Computed values

Calculations on a sheet of NbSe2 (P63/mmc) (3 layers) with vdW-DF-C09 yield an E_vac − EF of 5.76 eV. Experiment gives NbSe2 (P63/mmc) a work function of 5.9 eV.
Calculations on ordered Hf0.5Ti0.5Ge (010) (P21/m, No. 11) (11.4 Å slab) with revPBE yield an E_vac − EF of 3.57 eV.
With r2SCAN, we obtain for a (311)-oriented film of Au (slab thickness of about 9 Å) an E_vac − EF of 5.02 eV.
With PBEsol, we obtain for a (110)-oriented film of PtNi2 (≈8-Å-thick layer, film plane {100} in the underlying cubic frame, outermost Pt exchanged for Fe) an E_vac − EF of 4.76 eV.
Calculations on the (100) surface of Mn2RuGe (Ama2) (4.1 Å film) with PBE yield an E_vac − EF of 4.58 eV.
With PBEsol, we obtain for orthorhombic PdSi (001) (9.1 Å slab) an E_vac − EF of 4.75 eV.
With r2SCAN, we obtain for Pt2Sn3 (0001) (P63/mmc, No. 194) (6.5 Å slab) an E_vac − EF of 3.94 eV.
With PBE, we obtain for LaNiBN (100) (P4/nmm, No. 129) (7.4 Å slab) an E_vac − EF of 2.95 eV.
With PBE, we obtain for VWC (100) (Pmn21, No. 31) (4.4 Å slab) an E_vac − EF of 4.18 eV.
With PBE, we obtain for TiNbO4 (100) (Cmmm, No. 65) (6.6 Å slab) an E_vac − EF of 4.62 eV.
With PBE, we obtain for YIrCoSi2 (100) (I-4m2, No. 119) (9.9 Å slab) an E_vac − EF of 4.27 eV.
Calculations on InLiO (110) (P4/mmm, No. 123) (4.1 Å slab) with PBE yield an E_vac − EF of 3.74 eV.